Simulation summary

When KNaNb₂O₆ (Pmma, #51) (superlattice with a 2 + 2 repeat) is calculated with BEEF-vdW, the calculated band gap is 1.70 eV.
We ran HSE06 on NiPd₂PtSi₂ (Pmm2, #25) (superlattice with a 3 + 3 repeat) and found that its calculated band gap is 0.00 eV.
When O₂Ti-II is calculated with r2SCANh, the calculated band gap is 3.87 eV. Measurements on O2Ti (Pbcn) find an optical gap of 3.18 eV (nanostructure, roughly, taken as an indirect gap, at an unstated temperature, by EELS and diffuse reflectance, on a nanocrystalline powder).
When a freestanding sheet of HSe₂V (bilayer, parallel stacking, Se over V) is calculated with r2SCAN, the calculated band gap is 1.35 eV.